Computed values

crystal, space group, case, observed, theory, remark, result
Cu2ZnGeS3Te, Cm, +4.5% shear strain between [001] and [010], -, HSE, -, calculated direct band gap 1.201 eV; strain-induced change in total energy 4.827 meV/atom; tangential stress 1.649 GPa
indium(III) phosphate, #82, -, -, MACE-MPA-0 (machine-learned potential), -, wavenumber of the lowest-lying optical phonon at the Brillouin zone centre (negative if imaginary) 102.1 cm^-1
ZrRhPdAl intermetallic, #119, -, -, r²SCAN, -, "near-Fermi-level density of states (DOS, window half-width ≈ 0.2 eV) 0.340 states/eV per atom; average band velocity magnitude at EF 2.886 10⁵ m/s; intraband plasma frequency ωp (isotropic average) 2.012 eV; ab-plane unscreened plasma frequency 1.767 eV; c-axis unscreened plasma energy 2.430 eV; direction-averaged ρλ 42.77 10⁻¹⁶ Ω m²"
Mg2Ga2Se3Te2, P-3m1, -, -, r2SCAN+D3(BJ), -, direction-averaged hole mass mh (harmonic mean) 0.457 m₀
ordered ZnS0.25Se0.5Te0.25, #25, +1.2% shear deformation between [100] and [010], -, HSE, -, calculated energy gap 2.01 eV
Na2HfCl2Br4, C2/m, on the lattice of In2HfCl2Br4, -, HSE, -, calculated energy gap 4.37 eV
yttrium gold silicide YAu2Si2, #139, -, -, PET-OMAD-S (machine-learned potential), -, bulk modulus K 122 GPa
lithium azide, #166, -, -, r²SCAN, -, volume 10.8 Å³/atom
GaAlS2, Pnma, -, -, GGA-PBEsol, -, formation enthalpy -0.77 eV atom⁻¹
CrCo5 intermetallic, #189, -, -, GGA-PBEsol, doubtful, bulk modulus K 245 GPa
rubidium lithium zinc fluoride RbLiZnF6, #149, -1.5% strain applied along the [0001] axis, -, r²SCAN, -, strain-induced change in total energy 0.334 meV/atom; applied uniaxial stress (σ > 0 for tension) -0.464 GPa
rutile-type magnesium dihydride, -, under 3 GPa, -, r²SCAN, -, modulus of rigidity (Hill average) 40.19 GPa; Hill-averaged Young's modulus 99.86 GPa; C11 86.90 GPa; C12 52.41 GPa; C13 38.45 GPa
SrZnAsI, R-3m, -, -, HSE06+D3, -, calculated direct band gap 1.276 eV
CaMn2P2, P-3m1, -, "ordered moment 4.2 μB (single crystal, for Mn, 6 K, single-crystal neutron diffraction)", r²SCAN, -, "near-Fermi-level density of states (DOS, window half-width ≈ 0.2 eV) 0.627 states/eV per atom; near-EF spin polarization -15.79 %; highest spin magnetic moment among all atomic sites 2.979 μ_B"
BaRh3B2, P6/mmm, -1% biaxial strain in the (0001) plane, -, mBEEF, -, volume 13.7 Å³/atom
ordered BiSBr0.5I0.5, #25, -, -, DSH+SOC, -, calculated energy gap 1.36 eV